Crystal, Symmetry, Case, Theory, Remark, Result, experimental value
TaNbC2 (11-20) surface, "P-6m2, hexagonal", film 9.1 angstroms in thickness, RPBE, doubtful: it includes the strain energy of another functional's geometry, surface energy 2.45 J/m^2, -
W6C5 (110) surface, "C2/m, monoclinic", film 8.7 angstroms in thickness, PBE, -, workfunction 4.40 eV, -
HfTiC2 (110) surface, "P4/mmm, tetragonal", film 6.7 angstroms in thickness, r2SCAN, -, DOS near E_F (about ±0.2 eV) 0.194 states/eV per atom, -
Hf2Ge, -, "(101) slab, ca. 8 Å thick", PBEsol, -, lattice parameter a 5.331 Å; unit-cell edge length b 5.331 Å; average nearest-neighbor distance 2.742 Å; vertical distance between the top and bottom atoms 6.569 Å, -
Sb4SeS5, -, 2D sheet, PBEsol, doubtful, electron affinity (EA) 4.68 eV, -
YTeF, P4/nmm, "(100) surface, 12.2 Å film", LDA, -, electron affinity (EA) 3.92 eV, -
ZrTiO4 (100) surface, "C2/m, monoclinic", film 12.1 angstroms in thickness, PBEsol, -, valence band maximum below the vacuum level 7.39 eV, -
Ge2SSe, "P21/m, monoclinic", -, HSE06@PBE, -, calculated E_gap 1.52 eV, "Ge2SSe (alloy, Pnma): band gap = 1.28 eV (optical absorption)"
Au2InGa2, -, "(0001) slab, thickness ≈ 13 Å, indices referred to the ordered cell, Ge substituted for the outermost Ga", PBEsol, -, workfunction 4.35 eV, -
Ga3Al3As2PSb3 (10-10) surface, "P31m, trigonal", film 6.3 angstroms in thickness, PBE+D3, doubtful: it includes the strain energy of another functional's geometry, surface energy 0.66 J/m^2, -
ilmenite-type LiAsO3, "R-3, rhombohedral", "F_{O} center, on 1 of 24 sublattice sites", PBEsol, -, net spin magnetization integrated over the cell 1 Bohr magnetons; maximum atom-resolved spin moment 0.264 Bohr magnetons, -
Al2PAs (100) surface, "Pmn21, orthorhombic", film 5.9 angstroms in thickness, LDA, -, valence band maximum below the vacuum level 5.64 eV, -
YScInN3, "P2/m, monoclinic", -, r2SCAN0, -, calculated E_gap 3.19 eV, -
InTe, "P63/mmc, hexagonal", "2D sheet, 3-layer slab", PBE+D3(BJ), -, valence band maximum below the vacuum level 4.89 eV, -
CsRb5O6, "Imm2, orthorhombic", -, PBEsol, -, volume 22.3 Å3/atom, -
CuPt-ordered AlGaAs2, R3m, "(11-20) surface, 8.1 Å film", WC, -, electron affinity (EA) 4.02 eV, -
Cr3FeO6, "R3, rhombohedral", "Fe_{i}^{0} center, calculated in a cell of 40 atoms", PBE, -, net spin magnetization integrated over the cell 5.995 Bohr magnetons; maximum atom-resolved spin moment 3.580 Bohr magnetons, -
TiReGe, "P31m, trigonal", "Ge_{Ti}^{0} center, 27-atom simulation cell, with respect to the elemental phases", PET-MAD-S 1.6 (machine-learned potential), -, formation energy 3.31 eV, -
Sc3SnC, Pm-3m, "neutral Sc interstitial, 35-atom cell", PBEsol, -, maximum host-atom displacement Δr_max 1.063 Å, -
MgZn3O4 (010) surface, "Amm2, orthorhombic", film 11.9 angstroms in thickness, PBEsol+D3(BJ), -, electron affinity (EA) 5.86 eV, -
In3Ga2Sb5 (100) surface, "C2, monoclinic", film 10.1 angstroms in thickness, PBEsol, -, surface energy 0.60 J/m^2, -
GaAl2 (001) surface, "Immm, orthorhombic", film 8.7 angstroms in thickness, PBE, -, average nearest-neighbor distance 2.788 Å; distance between the top and bottom atomic planes of the slab 6.838 Å; closest atom–atom distance 2.786 Å, -
Sb2S3, "C2/m, monoclinic", -, SCAN, -, calculated minimum direct energy gap 1.066 eV, "Sb2S3 (Pnma): smallest direct gap = 1.72 eV (single crystal, direct, optical absorption)"
Ca2N (11-20) surface, "R-3m, rhombohedral", film 5.3 angstroms in thickness, r2SCAN, -, workfunction 2.36 eV, Ca2N (R-3m): work function = 3.5 eV (photoemission)